DFT results

* PbSnSSe in No. 160: PET-OMAD-S (machine-learned potential) Voigt–Reuss–Hill shear modulus 24.63 GPa, aggregate Young's modulus Y (VRH) 63.93 GPa, stiffness matrix element C11 85.38 GPa, stiffness matrix element C12 29.83 GPa, stiffness matrix element C13 44.01 GPa, stiffness matrix element C33 67.30 GPa
* Pt2AgCu4Al3 in No. 8: DFT (PBE) volume per atom 15 A^3/atom
* PbCd2SeTe2 in No. 8: r2SCAN meta-GGA formation enthalpy -0.5 eV per atom
* Sr2ZrMnO6 in No. 123: DFT (PBE) (remark: not the ground state) formation enthalpy -2.7 eV per atom
* CoNiGeSi in No. 25, (1 1 0)-oriented surface, 4.4 Å thick film: DFT-LDA electronic density of states near the Fermi level (within about 0.2 eV) 0.987 states/eV per atom
* Ge2SSe in No. 26, isolated sheet, number of layers: 4: HSE06@PBE calculated Eg^dir 1.492 eV [lab value: bulk Ge2SSe (alloy, Pnma): smallest direct gap = 1.38 eV (polarised absorption and photoreflectance)]
* TaWO4 in No. 65: DFT (PBEsol) formation enthalpy -2.3 eV per atom
* 1T-hafnium disulfide, isolated sheet, number of layers: 2: vdW-DF2 cleaving energy 0.3 J/m²
* NaLiNb2Br12 in Pc, sheet, 2 layers: DFT (PBE) hole effective mass (harmonic mean over directions) 1.776 m₀
* MgSi in No. 2: DFT (PBE) electronic density of states near the Fermi level (within about 0.4 eV) 0.261 states/eV per atom
* Y2ScInN4 in I4/mmm, (100) surface, 9.5 Å film: DFT (PBE) ionization energy 3.4 eV
* strontium carbonate (SrCO3) in No. 62, (1 1 0)-oriented surface, 11.2 Å thick film: DFT (PBE) electron affinity 2.1 eV